Calculated properties

Task: estimate the r2SCAN meta-GGA result for Mg4TiN4 (P-1, No. 2).
Answer: total magnetic moment per atom 0.00 μ_B/atom

As measured, CoO2 (Cm) has a volume of 10.12 Å³/atom (diffraction).
Q: What does r²SCAN+U give for cobalt dioxide (I-42d, No. 122)?
A: The volume is 19.1 Å³/atom.

Q: What does HSE06 hybrid DFT give for NiV11O18 (P1, No. 1)?
A: The crystallographic density Dx is 5.01 g cm⁻³ and the E_hull (compound itself excluded from the hull) is 19 meV atom⁻¹.

Task: estimate the r2SCAN meta-GGA result for Mo6AgC (P4mm, No. 99).
Answer: ΔEf 0.06 eV atom⁻¹

Task: estimate the r2SCAN meta-GGA result for SrCaS2 (Pmmn, No. 59).
Answer: total magnetic moment per atom 0.00 μ_B/atom

Q: What does r2SCAN meta-GGA give for In2V3Mo6S18 (P-1, No. 2)?
A: The calculated bandgap is 0.00 eV.

Q: What does r2SCAN meta-GGA give for Tb2FeNiSi2 (Pmn21, No. 31) (remark: 4f moments left out)?
A: The largest local moment is 2.60 μ_B, the net magnetization is 0.00 T, the Fermi-level spin polarization magnitude is 0.00 % and the energy change from FM to the most stable non-FM ordering is -98 meV per magnetic atom.

Task: estimate the HSE06 hybrid DFT result for KFe2Se3 (Cmcm, No. 63).
Answer: Eg^HSE06 1.94 eV

Q: What does r2SCAN meta-GGA give for Ti5In9Ge6 (P21, No. 4)?
A: The volume is 21.7 Å³/atom.

When Cu3AsS4 (I-42m) is measured, the density is 4.4 g/cm³ (luzonite).
Q: What does r²SCAN+rVV10 give for luzonite Cu3AsS4?
A: The crystallographic density Dx is 4.57 g cm⁻³, the E_hull (compound itself excluded from the hull) is 24 meV atom⁻¹ and the E_coh is 3.76 eV atom⁻¹.

Q: What does r²SCAN+U give for HfW4O12 (I4/mmm)?
A: The volume is 12.7 Å³/atom.

Task: estimate the DFT (PBEsol) result for VCo3Pd2 (C2/m, No. 12).
Answer: ΔEf -0.05 eV atom⁻¹

Q: What does r²SCAN+rVV10 give for the (401) surface of GaSn3Sb (C2/m)?
A: The specific surface energy is 0.74 J m-2.

Task: estimate the r²SCAN+U result for Y2NiSiO6 (Pnma, No. 62).
Answer: calculated bandgap 3.15 eV

Task: estimate the r²SCAN+U result for Y4Cu3WO12 (P21212, No. 18) (remark: the magnetic order is undecided).
Answer: largest local moment 0.66 μ_B, net magnetization 0.05 T and energy change from FM to the most stable non-FM ordering -32 meV per magnetic atom

Q: What does r2SCAN meta-GGA give for IrZn4C3 (P1, No. 1)?
A: The calculated bandgap is 0.00 eV.

Q: What does r²SCAN+rVV10 give for YRu3P4 (Cmcm, No. 63)?
A: The volume is 15.6 Å³/atom.

Task: estimate the r2SCAN meta-GGA result for MnPdGe2 (C2/m) (remark: the magnetic order is undecided).
Answer: total magnetic moment per atom 0.81 μ_B/atom

Task: estimate the r2SCAN meta-GGA result for CrFeAl (P4/nmm, No. 129).
Answer: B0 128 GPa

Task: estimate the DFT (PBEsol) result for Ti6Cr6Ge3SiSb2 (P-6, No. 174).
Answer: volume 14.6 Å³/atom

Task: estimate the r2SCAN meta-GGA result for the Ca4TiAs4(111) surface (P-43n, No. 218) (remark: may be polar).
Answer: specific surface energy 1.02 J m-2

Task: estimate the r2SCAN meta-GGA result for the Y3Rh2Sb3(01-18) surface (R-3m, No. 166).
Answer: specific surface energy 0.84 J m-2

Experimentally, Ga2O3 (C2/m) has a volume of 10.44 Å³/atom (273 K, diffraction).
Task: estimate the r²SCAN+rVV10 result for alpha-gallium oxide (R-3c, No. 167) (no spin).
Answer: volume 9.6 Å³/atom

Q: What does r2SCAN meta-GGA give for InAl3O6 (R3)?
A: The crystallographic density Dx is 5.14 g cm⁻³, the E_hull (compound itself excluded from the hull) is 62 meV atom⁻¹ and the E_coh is 5.90 eV atom⁻¹.